First-principles data

Calculations on MgWO4 (I41/a, No. 88) with PBEsol yield a volume per atom of 11 Å³ per atom. Experiment gives MgWO4 (P2/c) a volume of 10.98 Å³/atom (diffraction).
Calculations on KRbCd2Rh2Cl12 (C2, No. 5) with PET-OMat-S (machine-learned potential) yield a frequency of the lowest Γ-point optical mode (negative values denote imaginary frequencies) of 18.15 1/cm.
With r2SCAN, we obtain for ordered Cd0.75Hg0.25Te (Fmm2, No. 42) a theoretical band gap of 0.7 eV. In the lab, Cd0.75Hg0.25Te (alloy, F-43m) shows an optical gap of 1.03 eV (film, electrodeposited, annealed at 300 C, optical absorption).
Calculations on WAs (Pnma, No. 62) (in the WP lattice) with TPSS yield a N(E) within ~0.2 eV of E_F of 0.364 states/eV per atom.
With PBEsol+D3, we obtain for ordered CdSe0.2Te0.8 (I-4, No. 82) an electron effective mass m* of 0.06 mₑ.
With r2SCAN, we obtain for Co2Pd3Ni2 (R3m) a N(E) within ~0.2 eV of E_F of 1.056 states/eV per atom, a DOS spin polarization near E_F of -73.69 % and a largest local spin magnetic moment μ_spin of 2.150 Bohr magnetons.
With vdW-DF, we obtain for LaCN2Cl (P21/m, No. 11) (remark: doubtful) a hole eff. mass (directional harmonic avg.) of 4.000 mₑ.
Calculations on RbLaS2 (P63/mmc) (on the lattice of RbYbS2) with PBEsol yield a mean NN distance of 2.877 angstrom and a ⟨d⟩ from the La site to its 6 NNs of 2.791 angstrom.